## Mn2Fe3Al4 (I4/mmm, no. 139), double counting: fixed, bands: r2scan, kelvin: 600, wavelength: 5000
r2SCAN+DMFT at 600 K with a fixed double counting results
paramagnet's gap in DMFT's optics: 0.0 eV
reflectance at 5000 nm by DMFT: 85 %
absorption coefficient at 5000 nm by DMFT: 30.3 per μm
weight of the conductivity under 0.5 eV by DMFT, as a share of the bands': 57 %
solar absorptance of a flat surface by DMFT: 41.6 %
daylight transmittance of a metal's 10 nm film by DMFT: 27 %

## AlTi4N3 MAX phase, double counting: following, bands: r2scan, kelvin: 600, wavelength: 5000
r2SCAN+DMFT at 600 K with no U on the anions results
paramagnet's gap in DMFT's optics: 0.0 eV
reflectance at 5000 nm by DMFT: 75 %
absorption coefficient at 5000 nm by DMFT: 17.4 per μm
weight of the conductivity under 0.5 eV by DMFT, as a share of the bands': 106 %
solar absorptance of a flat surface by DMFT: 39.6 %
daylight transmittance of a metal's 10 nm film by DMFT: 27 %
measured: AlTi4N3 (P63/mmc): band gap 0 eV (a metal, no gap)

## ScTi4N4 (I4/m, no. 87), double counting: following, bands: r2scan, kelvin: 600, wavelength: 633
r2SCAN+DMFT at 600 K with no U on the anions results
paramagnet's gap in DMFT's optics: 0.0 eV
reflectance at 633 nm by DMFT: 63 %
absorption coefficient at 633 nm by DMFT: 72.1 per μm
weight of the conductivity under 0.5 eV by DMFT, as a share of the bands': 96 %
solar absorptance of a metal's flat surface by DMFT: 38 %
daylight transmittance of a 10 nm film by DMFT: 33.7 %

## Fe6Co (R-3m, no. 166), double counting: fixed, bands: pbesol, kelvin: 600, wavelength: 5000
PBEsol+DMFT at 600 K with a fixed double counting results
paramagnet's gap in DMFT's optics: 0.0 eV
reflectance at 5000 nm by DMFT: 88 %
absorption coefficient at 5000 nm by DMFT: 37.7 per μm
weight of the conductivity under 0.5 eV by DMFT, as a share of the bands': 59 %
solar absorptance of a metal's flat surface by DMFT: 28.5 %
daylight transmittance of a metal's 10 nm film by DMFT: 18 %

## B2 FeCo, j: 0.3, double counting: fixed, bands: r2scan, kelvin: 600, wavelength: 5000
r2SCAN+DMFT at 600 K with J = 0.3 eV and a fixed double counting results
paramagnet's gap in DMFT's optics: 0.0 eV
reflectance at 5000 nm by DMFT: 93 %
absorption coefficient at 5000 nm by DMFT: 51.7 per μm
weight of the conductivity under 0.5 eV by DMFT, as a share of the bands': 81 %
solar absorptance of a metal's flat surface by DMFT: 26 %
daylight transmittance of a metal's 10 nm film by DMFT: 17 %
measured: FeCo (phase not stated): band gap 0 eV (metallic, no gap)

## LiTi3N4 (Cmmm, no. 65), double counting: following, bands: pbesol, kelvin: 600, wavelength: 5000
PBEsol+DMFT at 600 K with no U on the anions results
paramagnet's gap in DMFT's optics: 0.0 eV
reflectance at 5000 nm by DMFT: 95 %
absorption coefficient at 5000 nm by DMFT: 41.7 per μm
weight of the conductivity under 0.5 eV by DMFT, as a share of the bands': 91 %
solar absorptance of a metal's flat surface by DMFT: 59 %
daylight transmittance of a metal's 10 nm film by DMFT: 42 %

## hexagonal Co2Ge (P63/mmc), double counting: fixed, kelvin: 600, wavelength: 633
r2SCAN+DMFT at 600 K with a fixed double counting results
paramagnet's gap in DMFT's optics: 0.0 eV
reflectance at 633 nm by DMFT: 51 %
absorption coefficient at 633 nm by DMFT: 57.7 per μm
weight of the conductivity under 0.5 eV by DMFT, as a share of the bands': 96 %
solar absorptance of a metal's flat surface by DMFT: 44 %
daylight transmittance of a metal's 10 nm film by DMFT: 31 %
measured: Co2Ge (hexagonal, P63/mmc): band gap 0 eV (metallic, no gap)

## MgTi2O4 (R3m, no. 160), double counting: following, bands: pbesol, kelvin: 600, wavelength: 5000
PBEsol+DMFT at 600 K with no U on the anions results
paramagnet's gap in DMFT's optics: 0.0 eV
reflectance at 5000 nm by DMFT: 86 %
absorption coefficient at 5000 nm by DMFT: 22.1 per μm
weight of the conductivity under 0.5 eV by DMFT, as a share of the bands': 76 %
solar absorptance of a metal's flat surface by DMFT: 73.7 %
daylight transmittance of a metal's 10 nm film by DMFT: 91 %

## L10-ordered MnGa, j: 1.2, double counting: fixed, kelvin: 600, wavelength: 300
r2SCAN+DMFT at 600 K with J = 1.2 eV and a fixed double counting results
paramagnet's gap in DMFT's optics: 0.0 eV
reflectance at 300 nm by DMFT: 54 %
absorption coefficient at 300 nm by DMFT: 122.0 per μm
weight of the conductivity under 0.5 eV by DMFT, as a share of the bands': 41 %
solar absorptance of a metal's flat surface by DMFT: 41 %
daylight transmittance of a metal's 10 nm film by DMFT: 19 %

## Cu2Sb-type MnAlGe (P4/nmm, no. 129), double counting: fixed, kelvin: 600, wavelength: 633
r2SCAN+DMFT at 600 K with a fixed double counting results
paramagnet's gap in DMFT's optics: 0.0 eV
reflectance at 633 nm by DMFT: 47 %
measured: MnAlGe (P4/nmm): band gap 0 eV (metallic, no gap)

## L12 Fe3Ge, double counting: fixed, bands: r2scan, kelvin: 600, wavelength: 5000
r2SCAN+DMFT at 600 K with a fixed double counting results
paramagnet's gap in DMFT's optics: 0.0 eV
reflectance at 5000 nm by DMFT: 85 %
absorption coefficient at 5000 nm by DMFT: 30.2 per μm
weight of the conductivity under 0.5 eV by DMFT, as a share of the bands': 58 %
solar absorptance of a flat surface by DMFT: 38.9 %
daylight transmittance of a metal's 10 nm film by DMFT: 22 %

## Mn7SnN2 (P4/mmm, no. 123)
r2SCAN+DMFT at 600 K with no U on the anions and a fixed double counting results
paramagnet's gap in DMFT's optics: 0.0 eV
reflectance at 5000 nm by DMFT: 79 %
solar absorptance of a flat surface by DMFT: 43.3 %